According to r²SCAN, ReCrSr₂O₆ (Fm-3m) has a μ0M of 0.098 T and a spin polarization ratio at the Fermi level of -100 %. Experiment gives ReCrSr2O6 (Fm-3m) a saturation moment per atom of 0.129 μB (film, magnetometry).

According to r2SCAN+rVV10, NpIn₂Br₄F₂ (C2/m) has a μ0M of 0.14 T.

At the r2SCAN+rVV10 level, RuCu₂Cl₆ (R-3) shows a μ0M of 0.13 T and a spin polarization ratio at the Fermi level of -100 %.

According to r²SCAN, Nb₁₆Li₁₅O₄₈ (R3) has a μ0M of 0.014 T and a spin polarization ratio at the Fermi level of -79 %.

At the r2SCAN+rVV10 level, Ag2PbIrBr8 (P2/m) shows a μ0M of 0.013 T and a spin polarization ratio at the Fermi level of -12 %.

According to r2SCAN+U+rVV10, V₃NaBr₈ (R-3m) has a μ0M of 0.30 T and a spin polarization ratio at the Fermi level of 100 %.

According to r²SCAN, Nb3MoO8 (Cm) has a μ0M of 0.16 T and a spin polarization ratio at the Fermi level of -69 %.

At the r²SCAN level, FeTi₂P₃O₁₂ (R-3c) shows a μ0M of 0.16 T.